Calculated properties

HSE06+D3 gives C15 GdFe2 (Fd-3m) a net magnetic moment μ of 1.06 Bohr magnetons per atom. In the lab, it shows a saturation moment per atom of 1.2 μB (C15 Laves (MgCu2 type)). r²SCAN with independent particles and HSE06's gap, where absorption reaches 1 per μm gives B1 HoN (r2SCAN-optimized structure) (remark: by direct transitions alone, 0.46 eV above the indirect gap; 4f levels left out) a calculated E_g (optical) of 1.36 eV. When HoN (Fm-3m) is measured, the smallest direct gap is 1.48 eV (film, optical spectroscopy). revPBE+D3 gives Na (Im-3m) a volume of 33.8 Å3/atom. As measured, it has a volume of 37.71 Å³/atom (5 K, diffraction). r²SCAN gives spinel ZnFe2O4 (Fd-3m) an a-axis length of 8.423 angstrom. In the lab, it shows a = 8.42 Å (H1_1 (spinel type), diffraction).